First-principles data

Formula  Symmetry  System  measured  Method  Remark  Result
trigonal WMoSe4  P-3m1, No. 164  +4.5% biaxial strain in the (0001) plane  Mo0.5W0.5Se2 (monolayer, P63/mmc): optical gap = 1.65 eV (monolayer, 12 K, photoluminescence)  PBE0@PBE  -  computed band gap 1.54 eV
hexagonal nitinol (TiNi)  P-6m2, No. 187  -  TiNi (P21/m): volume = 13.69 Å³/atom (diffraction)  AM05  -  volume 13.1 Å³/atom
Sr3HfTiO7  I4mm  +2% biaxial strain in the (110) plane  -  DFT (r2SCAN)  -  lattice constant a 4.032 Å; lattice constant c 20.99 Å; density 5.854 g/cm³; mean distance to the nearest neighbour 2.158 Å; shortest distance from Hf to its first shell of neighbours 2.016 Å; longest distance from Hf to its first shell of neighbours 2.126 Å
TaWMoN3  R3  +1.5% biaxial strain in the (0001) plane, other dimensions held  -  DFT (PBE)  without LO-TO splitting  top optical phonon 512 cm-1
monoclinic In2GeSiO7  Cm, No. 8  -2.25% biaxial strain in the (001) plane  -  PET-MAD-S 1.6+D3(BJ) (machine-learned potential)  -  volume 12.1 Å³/atom
orthorhombic bismuth scandate (BiScO3)  Pnma, No. 62  +1.5% uniaxial strain along [100]  -  WC  -  computed smallest direct gap 2.788 eV
LaMnO3  R-3c  -  volume = 11.80 Å³/atom (diffraction)  DFT (PBE)  -  volume 12.2 Å³/atom
orthorhombic BiIr2NbS8  Pmn2_1, No. 31  -  -  PBE+D3(BJ)  -  energy of formation -0.58 eV/atom
rhombohedral Sc2GaAlO6  R3, No. 146  -1.5% biaxial strain in the (0001) plane  -  MS2  doubtful  hole mass (harmonic mean over directions) 1.753 m_e
Ni4GeSi3  R3  -1% biaxial strain in the (11-20) plane  -  DFT (PBEsol)  -  strain normal to the (11-20) plane 1.093 %
BiAsO4  I41/a  -  volume = 12.58 Å³/atom (diffraction)  DFT (PBE)  -  volume 13.4 Å³/atom
monoclinic CuIn4AuSn4  C2, No. 5  -0.75% biaxial strain in the (001) plane  -  DFT (PBEsol)  -  mean in-plane stress, positive in tension -0.729 GPa